Compound  Symmetry  System  Theory  Remark  Volume [Å³ per atom]  measured
B3AlPSb3  R3m  -  r²SCAN+D3(BJ)-ATM  -  18.6  -
BiInTe2  #166  -  BEEF-vdW  -  36.2  -
Ta3Nb2Au  #123  -  DFT-HSE06  -  17.8  -
ScTiS  P4/nmm  -  DFT-PBEsol  -  17.4  -
Cr3Si-type Nb3Rh  -  -1% uniaxial strain along [110]  DFT-r2SCAN  -  17.0  unstrained Nb3Rh (Pm-3n): volume 16.73 Å³/atom (diffraction)
Ca2ScRuO6  #225  -  rMS-RPBEl  not the ground state  12.7  -
BaSr3O4  Pm-3m  -  DFT-HSE06  -  18.2  -
IrNiCu4  #123  -  DFT-PBEsol  -  11.7  -
Fe2As2O7  #12  -  DFT-HSE06  doubtful: it relaxed to a cell whose proportions differ from the given one's by over 8%  12.2  -
LaHBrI  #160  at 2 GPa  SevenNet-l3i5+D3(BJ) (machine-learned potential)  -  25.5  -
GaCuOS  R-3m  -  DFT-PBEsol  -  12.7  -
HfTh2O3I6  #8  -  HSE06+D3(BJ)  -  25.8  -